Task: estimate the DFT (PBE) result for GeZnSSe (P-6m2).
Answer: computed bandgap energy 0.55 eV

Q: What does EAM (force field) give for AlNi (R-3m) (under biaxial strain of +4.5% in the (0001) plane)?
A: The strain energy is 37.05 meV/atom and the average of the two in-plane principal stresses (tension taken as positive) is 9.068 GPa.

Task: estimate the DFT (r2SCAN) result for ScInAl2O6 (P-3m1).
Answer: hole effective mass (harmonic mean over directions) 1.607 mₑ

Q: What does LAK give for RuNiSi4 (R-3m) (2.5 GPa)?
A: The D(E) averaged from about 0.2 eV below to about 0.2 eV above EF is 0.300 states/eV per atom.

Q: What does DFT (PBE) give for CaPbSn2O6 (P4/mmm)?
A: The lowest optical phonon frequency at Γ (imaginary shown as negative) is -131.5 1/cm.

Q: What does MACE-MPA-0 (machine-learned potential) give for PbSi9 (C2) (remark: without LO-TO splitting)?
A: The highest optical phonon frequency at Γ is 273 1/cm.

Q: What does vdW-DF give for As3AlB2N6 (Amm2) (remark: doubtful)?
A: The D(E) averaged from about 0.4 eV below to about 0.4 eV above EF is 0.252 states/eV per atom.

Q: What does PET-MAD-S 1.6 (machine-learned potential) give for In3AlN2Sb2 (Pmm2)?
A: The cell volume per atom is 22.0 Å3/atom.

In the lab, unstrained BaHgO2 (P6322) shows a volume of 20.59 Å³/atom (diffraction).
Q: What does DFT (LDA) give for BaHgO2 (R-3m) (+1.6% [1-100] uniaxial strain)?
A: The cell volume per atom is 22.0 Å3/atom.

Q: What does TPSS give for TaWCN (P3m1) (remark: doubtful: it includes the strain energy of another functional's geometry)?
A: The ΔHf is -0.44 eV atom⁻¹.

Q: What does SCAN give for W4S5Se3 (Pm)?
A: The hole effective mass (harmonic mean over directions) is 0.746 mₑ.

Q: What does PBE+U give for Co3Sn2O8 (P21/c)?
A: The cell parameter a is 6.222 Å, the b-axis lattice constant is 5.590 Å, the unit cell dimension c is 9.365 Å and the lattice angle β of the conventional cell is 93.20 °.

In experiments on unstrained BaTiO3 (Amm2), the volume is 12.87 Å³/atom (diffraction).
Q: What does DFT (PBE) give for barium metatitanate (Amm2) (under biaxial strain of -0.8% in the (001) plane)?
A: The cell volume per atom is 13.5 Å3/atom.

Task: estimate the DFT (PBE) result for RbScHf2O6 (Amm2) (at 5 GPa).
Answer: hole effective mass (harmonic mean over directions) 1.799 mₑ

Task: estimate the DFT (PBE) result for ScInO3 (R32) (remark: doubtful: it includes the strain energy of another functional's geometry).
Answer: ΔHf -2.50 eV atom⁻¹

Q: What does DFT (PBE) give for TaNbMo2 (Cmm2)?
A: The computed bandgap energy is 0.00 eV.

Task: estimate the DFT (PBEsol) result for InGaP2 (P3m1) (shear strain of +1.8% between the [1-100] and [11-20] directions).
Answer: strain energy 0.897 meV/atom and τ_shear 0.708 GPa

Q: What does PET-MAD-S 1.6 (machine-learned potential) give for CdHgSSe (R3m)?
A: The cell volume per atom is 27.5 Å3/atom.

Task: estimate the DFT (PBEsol) result for HfSnO4 (Cmmm) (7.5 GPa).
Answer: d_max from Hf to its first coordination shell 2.052 Å and relative change in volume ΔV/V0 -3.307 %

Task: estimate the DFT (PBEsol) result for Ga3AlN3As (R3m).
Answer: D(E) averaged from about 0.2 eV below to about 0.2 eV above EF 0.141 states/eV per atom

Q: What does PBE+D3(BJ) give for AlVS4 (P-6m2) (using the CrVS4 cell parameters)?
A: The ⟨dNN⟩ is 2.342 Å and the mean distance d_avg of the 6 nearest atoms from the Al site is 2.366 Å.

Task: estimate the DFT (r2SCAN) result for Ba2Cu3As2O2 (I4/mmm) (remark: doubtful: it includes the strain energy of another functional's geometry).
Answer: ΔHf -1.18 eV atom⁻¹

Task: estimate the DFT (r2SCAN) result for La3YO6 (Cm) (remark: doubtful).
Answer: hole effective mass (harmonic mean over directions) 2.187 mₑ

Task: estimate the PET-OMat-S (machine-learned potential) result for Tl2CrMnCl6 (P4/mmm).
Answer: cell volume per atom 25.4 Å3/atom